Simulation summary

NiF3 (nickel trifluoride), (11-20) slab, about 10 Å thick, with Cl for the outermost F by WC (remark: doubtful: the gap is so narrow that the bands may be crossed or inverted) => calculated band gap 0.03 eV
SrHOBr (C2/m, monoclinic), (010) surface, 8.5 Å film by DFT (PBEsol) => calculated band gap 4.08 eV
zircon scandium vanadate, (110) surface, 4.8 Å film by DFT (r2SCAN) => calculated band gap 3.13 eV; vs lab value: bulk ScVO4 (I41/amd): optical gap = 3.49 eV (77 K, lowest band of the luminescence excitation spectrum)
TbRbS2 (R-3m, rhombohedral) by HISS => calculated band gap 3.74 eV
Zn2Au2YMg (P-3m1, trigonal), (11-20) surface, 8.9 Å film by hybrid DFT (HSE06) => calculated band gap 0.00 eV
CuAuPt4 (P4/mmm, tetragonal), (110) surface, 7.8 Å film by DFT (PBEsol) => calculated band gap 0.00 eV
AgCl (silver chloride) (R3m, rhombohedral), (11-20) surface, 4.2 Å film by HSE12 => calculated band gap 3.83 eV; vs lab value: bulk AgCl (rock-salt, Fm-3m): band gap = 3.3 eV (indirect)
ordered Ga0.25Al0.75As0.75Sb0.25 (P3m1, trigonal), (11-20) surface, 4.1 Å film by HISS => calculated band gap 2.68 eV
Cs3BP2 (C2/c, monoclinic), (110) surface, 19.8 Å film by hybrid DFT (HSE06) => calculated band gap 1.76 eV
AlVSrS4 (P4/nbm, tetragonal) by hybrid DFT (HSE06) => calculated band gap 2.36 eV
Cs2Cd2OSe2 (C2/m), (010) surface, 6.5 Å film by HISS+SOC => calculated band gap 2.87 eV
GaMg2 (R32, rhombohedral) by DFT (PBEsol) => calculated band gap 0.00 eV
Cu2BaTe2 (Pnma, orthorhombic), (010) surface, 6.6 Å film by hybrid DFT (HSE06) => calculated band gap 1.71 eV
CrCs2F6, (110) slab, about 13 Å thick, with H for the outermost F by HSE12 => calculated band gap 1.34 eV
Ni6BSn2 (Fm-3m), (111) surface, 4.3 Å film by hybrid DFT (HSE06) => calculated band gap 0.00 eV
WSc6Sb2 (P-62m, hexagonal), (10-10) surface, 13.1 Å film by DFT (PBEsol) => calculated band gap 0.00 eV
NiAuBaF6 (C2, monoclinic) by evGW0@r²SCAN => calculated band gap 5.05 eV
BiIn5Mg2 (Pbam, orthorhombic), (100) surface, 10.2 Å film by hybrid DFT (HSE06) => calculated band gap 0.00 eV
K3Na3Bi2 (P3m1), (11-20) surface, 8.4 Å film by HSEsol => calculated band gap 0.30 eV
ordered IrSbSe0.75S0.25 (R3, rhombohedral) by DFT (LDA) => calculated band gap 1.23 eV
In2Ag4Au3 (C2/m, monoclinic) by hybrid DFT (HSE06) => calculated band gap 0.00 eV
Sb2Se2S, 2D sheet by r²SCAN+D4 => calculated band gap 1.10 eV
Ag2TeI4 (I4/m, tetragonal), (100) surface, 8.0 Å film by N12-SX => calculated band gap 2.23 eV
Pd2LaCaAs2 (P-3m1, trigonal), (11-20) surface, 8.6 Å film by hybrid DFT (HSE06) => calculated band gap 0.00 eV